{"formula": "PbTi2SnO6", "sg": "Fm-3m, No. 225", "xc": "PBEsol", "lowest optical-branch frequency at the BZ center (negative for an imaginary mode) [1/cm]": -169.8}
{"formula": "C6H10N2O4", "sg": "Ibam, No. 72", "case": "under 4 GPa pressure", "xc": "MACE-MPA-0+D3(BJ) (machine-learned potential)", "cell volume per atom [Å3/atom]": 7.5, "experimental value": "C6H10N2O4 (Ibam) at ambient pressure: volume 8.17 Å³/atom (293 K, diffraction)"}
{"formula": "AgMoP2S6", "sg": "P2/c, No. 13", "xc": "rev-vdW-DF2", "cell volume per atom [Å3/atom]": 19.8}
{"formula": "MoAg", "sg": "Pmma, No. 51", "xc": "LDA", "ΔHf [eV atom⁻¹]": 0.46}
{"formula": "germanium dioxide (GeO2)", "sg": "C2/m, No. 12", "case": "ε_[001] = +1%, uniaxial", "xc": "HSE06", "theoretical smallest valence-to-conduction band gap at the same k-point [eV]": 5.577, "strain energy Es [meV per atom]": 0.186, "uniaxial stress (tension positive) [GPa]": 0.257, "experimental value": "unstrained GeO2 (rutile, P42/mnm): band gap 4.68 eV"}
{"formula": "Ag3CuSe2", "sg": "R32, No. 155", "xc": "TPSS", "remark": "doubtful: it includes the strain energy of another functional's geometry", "ΔHf [eV atom⁻¹]": 0.01}
{"formula": "PbAs", "sg": "C2/m", "case": "-3% uniaxial strain along [001]", "xc": "r²SCAN+rVV10", "a [Å]": 16.65, "lattice constant b [Å]": 4.334, "cell length c [Å]": 9.921, "ρ [g/cc]": 7.926, "avg. NN distance rNN [Å]": 2.611, "minimum first-shell coordination distance d_min of As [Å]": 2.423}
{"formula": "TiPd2In", "sg": "P4/mmm, No. 123", "xc": "v2-sregTM", "average DOS within approximately ±0.2 eV of the Fermi level [states/eV per atom]": 0.594, "mean Fermi speed [10⁵ m/s]": 3.439}
{"formula": "ordered K0.5Rb2.5CuBr2", "sg": "C2/m, No. 12", "case": "keeping the KRb5Au2Br4 lattice", "xc": "DD-PBE0+SOC", "theoretical band gap [eV]": 3.61}
{"formula": "NbVMo4", "sg": "P2_1/m, No. 11", "xc": "vdW-DF2", "average DOS within approximately ±0.4 eV of the Fermi level [states/eV per atom]": 0.589}
{"formula": "CsIO3", "sg": "R3m", "case": "-0.8% biaxial strain in the (0001) plane", "xc": "mBJ", "mh* (harmonic average over directions) [m_0]": 1.095}
{"formula": "Ca4SnSiO8", "sg": "Cmmm", "xc": "HSE06", "remark": "doubtful: two programs disagree under PBEsol", "theoretical smallest valence-to-conduction band gap at the same k-point [eV]": 5.371}
{"formula": "Sr2MgGeN", "sg": "P2_1/m, No. 11", "xc": "r2SCAN", "cell volume per atom [Å3/atom]": 24.5}
{"formula": "Ir8Ag", "sg": "I4/mmm, No. 139", "xc": "LDA (VWN)", "average DOS within approximately ±0.2 eV of the Fermi level [states/eV per atom]": 1.168}
{"formula": "GaBN2", "sg": "R3m", "xc": "PBEsol", "Debye temperature from elastic constants [K]": 803.5}
{"formula": "B2 PtAl", "sg": "Pm-3m", "xc": "r2SCAN", "mean Fermi speed [10⁵ m/s]": 10.70}
{"formula": "Ni4Cu5", "sg": "I4/mmm, No. 139", "xc": "HISS", "remark": "doubtful", "cell volume per atom [Å3/atom]": 12.2}
{"formula": "Cu2SnO4", "sg": "C2/m, No. 12", "xc": "r2SCAN", "average DOS within approximately ±0.2 eV of the Fermi level [states/eV per atom]": 0.140, "spin polarisation near the Fermi level [%]": -100, "largest on-site spin moment [μ_B]": 0.649}
{"formula": "FeCo3Pd", "sg": "P21/m", "xc": "PBEsol", "magnetic moment [μB/atom]": 1.60}
{"formula": "Ag2ZnGeS2Se2", "sg": "Fmm2", "xc": "SevenNet-l3i5 (machine-learned potential)", "bulk modulus K [GPa]": 50}
{"formula": "Li3MgPd4Zn4", "sg": "Cm, No. 8", "xc": "OFR2", "average DOS within approximately ±0.4 eV of the Fermi level [states/eV per atom]": 0.266}
{"formula": "Mg3W2N6", "sg": "I4/mmm, No. 139", "xc": "PET-MAD-S 1.6 (machine-learned potential)", "remark": "without LO-TO splitting", "highest optical phonon frequency at Γ [1/cm]": 1069}
{"formula": "BaAgNaSe2", "sg": "Cmme", "xc": "r2SCAN", "Debye temperature from elastic constants [K]": 188.0}
{"formula": "C22H19NOSe", "sg": "P1, No. 1", "case": "under 1 GPa pressure", "xc": "r²SCAN+D3(BJ)", "a [Å]": 6.752, "lattice constant b [Å]": 7.616, "cell length c [Å]": 8.924, "ρ [g/cc]": 1.591, "avg. NN distance rNN [Å]": 1.138, "minimum first-shell coordination distance d_min of O [Å]": 1.225, "experimental value": "C22H19NOSe (P1): a = 6.916, b = 7.839, c = 9.235 Å (single crystal, 100 K, single-crystal X-ray diffraction, on the paper's own axes)"}